Calculated properties

VPdS2 [R-3m] by PET-OMat-S (machine-learned potential) (remark: without LO-TO splitting) => highest-frequency Γ mode without LO–TO splitting 479 cm-1
4Hb-TaS2 [P63/mmc], +0.5% biaxial strain in the (0001) plane by HSE06+D3(BJ) (remark: without LO-TO splitting) => highest-frequency Γ mode without LO–TO splitting 415 cm-1; vs experimental value: unstrained TaS2 (2H, P63/mmc): highest zone-centre phonon = 404 cm⁻¹ (single crystal, 300 K, Raman spectroscopy)
Ir7Fe [Fm-3m], at 15 GPa by DFT (PBEsol) (remark: not the ground state; without LO-TO splitting) => highest-frequency Γ mode without LO–TO splitting 240 cm-1
PbHfSr4O8 [P2/m], +2.25% shear strain between [001] and [010] by DFT (PBEsol) (remark: without LO-TO splitting) => highest-frequency Γ mode without LO–TO splitting 617 cm-1
Cd3ZnSTe3 [R3m], +3% biaxial strain in the (11-20) plane by r2SCAN meta-GGA (remark: without LO-TO splitting) => highest-frequency Γ mode without LO–TO splitting 253 cm-1
B2AsN [P-4m2], at 8 GPa by DFT (PBEsol) (remark: without LO-TO splitting) => highest-frequency Γ mode without LO–TO splitting 861 cm-1
CaBaSbBr [R-3m] by DFT (PBEsol) (remark: without LO-TO splitting) => highest-frequency Γ mode without LO–TO splitting 179 cm-1
YLu3S8 [P1] by r2SCAN meta-GGA (remark: without LO-TO splitting) => highest-frequency Γ mode without LO–TO splitting 522 cm-1
NbRh2 [Cmcm], on the lattice of WRh2 by SevenNet-0 (machine-learned potential) (remark: without LO-TO splitting) => highest-frequency Γ mode without LO–TO splitting 216 cm-1
Mg4SSe2Te [R3m] by PET-OMat-S (machine-learned potential) (remark: without LO-TO splitting) => highest-frequency Γ mode without LO–TO splitting 360 cm-1
Sn2ZnY [P4/nmm], -0.5% biaxial strain in the (001) plane by MACE-MPA-0 (machine-learned potential) (remark: without LO-TO splitting) => highest-frequency Γ mode without LO–TO splitting 172 cm-1
SbAsO4 [I41/a] by SevenNet-l3i5 (machine-learned potential) (remark: without LO-TO splitting) => highest-frequency Γ mode without LO–TO splitting 728 cm-1